Calculated properties

formula  symmetry  case  functional  remark  result  experiment
SnPtS4  -  2D sheet  DFT-PBE  -  ionization energy 6.1 eV  -
Pb4Te3S  Pm-3m, No. 221  -  DFT-r2SCAN  -  density 7.798 g/cm³; mean distance to the nearest neighbour 3.211 Å; lattice constant a 6.422 Å; mean distance from S to its 6 nearest neighbours 3.211 Å; mean distance from Te to its 6 nearest neighbours 3.211 Å  -
CoPd3Ge2Si2  Pm, No. 6  -  DFT-PBE  -  energy of formation -0.4 eV/atom  -
AlIn3As2Sb2  Fmm2, No. 42  -  DFT-PBEsol  -  density 5.326 g/cm³; mean distance to the nearest neighbour 2.598 Å; lattice constant a 8.732 Å; lattice constant b 8.799 Å; lattice constant c 12.41 Å; mean distance from In to its 4 nearest neighbours 2.728 Å  -
marcasite-type ruthenium diantimonide  -  -  PET-OMat-S (machine-learned potential)  -  energy of formation -0.2 eV/atom  formation enthalpy -50.39 kJ/mol (powder, high-temperature direct synthesis calorimetry)
3R-gallium selenide  -  2D sheet, 2 ML  HSE06@PBE  -  ionization energy 5.9 eV  GaSe (P-6m2): ionisation energy 5.4 eV (ultraviolet photoemission in ultrahigh vacuum)
FeB-type hafnium monosilicide  -  (100) surface plane, 13.6 Å thick film  DFT (LDA)  doubtful: it includes the strain energy of another functional's geometry  surface energy 2.7 J/m2  -
BiSbSeTe2  P2/m, No. 10  2D sheet, 2 ML  rev-vdW-DF2  -  ionization energy 5.2 eV  -
tetragonal tungsten disilicide  -  (101) surface plane, 14.9 Å thick film  DFT-PBEsol  -  work function 5.1 eV  WSi2 (I4/mmm): work function 4.7 eV (approximate mid-value of reported values)
Cu3AgBr4  P-43m, No. 215  -  vdW-DF-cx  -  hole mass (harmonic mean over directions) 0.605 m_e; highest zone-centre vibration of the computed cell 169.1 cm⁻¹; energy of mixing from AgBr and CuBr in the F-43m structure 7.234 meV/atom  -
FePtGa2  P4/mmm, No. 123  (110) surface plane, 10.5 Å thick film  DFT (LDA)  doubtful: it includes the strain energy of another functional's geometry  surface energy 1.6 J/m2  -
altaite (lead telluride)  -  (001) surface plane, 19.3 Å thick film  DFT-HSE06  -  calculated smallest direct gap 1.413 eV  bulk PbTe (rocksalt, Fm-3m): smallest direct gap 0.32 eV (300 K)
Nb4As3P  Cm  -  DFT-r2SCAN  -  energy of formation -0.9 eV/atom  -
HfZrCoNi3Si4  P2, No. 3  -  DFT-PBEsol  -  density of states within about 0.4 eV of the Fermi level 0.586 states/eV per atom; spin polarisation near the Fermi level -0.25 %; largest spin moment on one atom 0.508 μB; energy of mixing from Hf2CoNi3Si4 and Zr2CoNi3Si4 in the C222 structure 0.207 meV/atom  -
Sn3GeN2Br2  -  2D sheet  SCAN  doubtful: it includes the strain energy of another functional's geometry  energy of formation -0.1 eV/atom  -
Na3In2CoO6  C2/m, No. 12  (010) surface plane, 9.4 Å thick film  DFT (LDA)  -  electron affinity 3.6 eV  -